crystal & space group & system & method & remark & result & experiment \\
\hline
ordered Ga$_{0.5}$Al$_{0.5}$P & P-4m2 & - & GLLB-SC & - & m$_{h}$* (harmonic average over directions) 0.318 m_e & - \\
cadmium diarsenide & I4$_{1}$22 & at 1.5 GPa & WC & doubtful: the gap is so narrow that the bands may be inverted & m$_{h}$* (harmonic average over directions) 0.160 m_e & CdAs2 (tetragonal, I4122) at ambient pressure: hole mass 0.094 m_e (single crystal, longitudinal, cyclotron resonance) \\
CsKH2 & P4/mmm & - & PBEsol & - & m$_{h}$* (harmonic average over directions) 0.645 m_e; isotropic shear modulus μ (Hill approximation) 8.51 GPa; VRH Young's modulus 20.64 GPa; ω$_{max}$(Γ) of the simulation cell 633.5 cm-1; Poisson's ratio from the Hill-averaged bulk and shear moduli 0.213; longitudinal wave velocity of the polycrystalline aggregate 2.962 km/s & - \\
wurtzite ZnS & P63mc & - & vdW-DF-cx & - & m$_{h}$* (harmonic average over directions) 0.430 m_e & hole mass 1.4 m_e (along c, top) \\
Rb1 Te2 Y1 & R-3m & - & LDA & - & m$_{h}$* (harmonic average over directions) 0.300 m_e; isotropic shear modulus μ (Hill approximation) 19.57 GPa; VRH Young's modulus 49.15 GPa; elastic modulus C$_{11}$ 60.55 GPa; elastic modulus C$_{12}$ 17.08 GPa & - \\
hexagonal sodium antimonide & - & - & LDA & - & m$_{h}$* (harmonic average over directions) 0.204 m_e & - \\
Na2O & Fm-3m & - & PBEsol & doubtful & m$_{h}$* (harmonic average over directions) 4.733 m_e & - \\
Hf1 Pt1 Si1 & F-43m & (001) plane strained biaxially by +1.2% & LDA & - & m$_{h}$* (harmonic average over directions) 0.417 m_e & - \\
Be1 S2 Zn1 & P-4m2 & -0.5% uniaxial strain parallel to [100] & PW91 & - & m$_{h}$* (harmonic average over directions) 0.446 m_e & - \\
NaCl-type strontium sulphide & - & (001) plane strained biaxially by +0.75% & PBE & - & m$_{h}$* (harmonic average over directions) 0.526 m_e & - \\
frankdicksonite (barium fluoride) & - & -1.5% uniaxial strain parallel to [110] & LDA & doubtful & m$_{h}$* (harmonic average over directions) 3.209 m_e & - \\
C2 Hf1 Si1 & P3m1 & +3% uniaxial strain parallel to [1-100] & PBEsol & doubtful & m$_{h}$* (harmonic average over directions) 0.937 m_e & - \\
SrSe & Fm-3m & on the lattice of CaSe & PBEsol & - & m$_{h}$* (harmonic average over directions) 0.354 m_e & - \\
Ga1 N2 Y1 & P3m1 & (0001) biaxial strain, ε$_{∥}$ = -3%, ε$_{⊥}$ = 0 & PBEsol & - & m$_{h}$* (harmonic average over directions) 1.939 m_e; E(ε) − E(0) 25.67 meV atom⁻¹; average in-plane stress (tensile positive) -9.519 GPa & - \\
wurtzite AlN & P63mc & - & PBEsol & - & m$_{h}$* (harmonic average over directions) 0.656 m_e; isotropic shear modulus μ (Hill approximation) 119.8 GPa; VRH Young's modulus 300.1 GPa; elastic modulus C$_{11}$ 381.2 GPa; elastic modulus C$_{12}$ 137.8 GPa; elastic modulus C$_{13}$ 107.5 GPa & shear modulus 130.8 GPa, Young's modulus 340 GPa, C11 411 GPa (wurtzite, single crystal, Brillouin scattering), C12 140 GPa (hexagonal, single crystal, extracted by fitting measured SAW data, surface acoustic wave velocities), C13 99 GPa \\
GeSiO4 & I-4 & - & r²SCAN & doubtful & m$_{h}$* (harmonic average over directions) 4.984 m_e & - \\
zinc(II) oxide & F-43m & at 5 GPa & RPBE & - & m$_{h}$* (harmonic average over directions) 0.382 m_e & ZnO (wurtzite, P63mc) at ambient pressure: hole mass 0.59 m_e \\
zinc-blende GaP & F-43m & at 4 GPa & PBE & - & m$_{h}$* (harmonic average over directions) 0.209 m_e & GaP (F-43m) at ambient pressure: hole mass 0.5 m_e (298 K) \\
B1 barium telluride & - & -1.5% uniaxial strain parallel to [110] & LDA & - & m$_{h}$* (harmonic average over directions) 0.331 m_e; E(ε) − E(0) 1.067 meV atom⁻¹; applied uniaxial stress (σ > 0 for tension) -0.562 GPa & - \\
CuAu-ordered GaP$_{0.5}$As$_{0.5}$ & - & - & PBEsol & - & m$_{h}$* (harmonic average over directions) 0.143 m_e; isotropic shear modulus μ (Hill approximation) 47.83 GPa; VRH Young's modulus 119.0 GPa; elastic modulus C$_{11}$ 150.1 GPa; elastic modulus C$_{12}$ 27.44 GPa & - \\
ScAl2N3 & I-4m2 & - & PBEsol & doubtful & m$_{h}$* (harmonic average over directions) 1.758 m_e & - \\
RbN3 & P4/mmm & at 12 GPa & LDA & doubtful & m$_{h}$* (harmonic average over directions) 1.472 m_e & - \\
rock salt calcium sulphide & - & at 4 GPa & PBE & - & m$_{h}$* (harmonic average over directions) 0.484 m_e; isotropic shear modulus μ (Hill approximation) 45.01 GPa; VRH Young's modulus 112.0 GPa; elastic modulus C$_{11}$ 163.2 GPa; elastic modulus C$_{12}$ 28.08 GPa & - \\
BAlN2 & P3m1 & - & GLLB-SC & - & m$_{h}$* (harmonic average over directions) 0.832 m_e & - \\
zinc-blende AlP & F-43m & -1.5% biaxial strain in the (001) plane & PBEsol & - & m$_{h}$* (harmonic average over directions) 0.347 m_e; E(ε) − E(0) 3.733 meV atom⁻¹; average in-plane stress (tensile positive) -1.980 GPa & - \\
BaAg2S2 & I4/mmm & - & PBEsol & doubtful & m$_{h}$* (harmonic average over directions) 0.845 m_e & - \\
antifluorite sodium telluride & - & - & r²SCAN+D3(BJ) & - & m$_{h}$* (harmonic average over directions) 0.727 m_e & - \\
2H-SnS2 & P-3m1 & -1% biaxial strain in the (0001) plane & LDA & - & m$_{h}$* (harmonic average over directions) 0.813 m_e & - \\
chalcopyrite lithium gallium telluride & I-42d & at 0.5 GPa & LDA & - & m$_{h}$* (harmonic average over directions) 0.321 m_e & - \\
cubic boron arsenide & F-43m & (001) plane strained biaxially by -3% & PBEsol & - & m$_{h}$* (harmonic average over directions) 0.223 m_e; E(ε) − E(0) 25.60 meV atom⁻¹; average in-plane stress (tensile positive) -10.46 GPa & - \\
Pb2 S1 Se2 Sn1 & I4mm & - & LAK & - & m$_{h}$* (harmonic average over directions) 0.178 m_e & - \\
As2 Ca1 Cd2 & P-3m1 & - & PBE & - & m$_{h}$* (harmonic average over directions) 0.083 m_e & - \\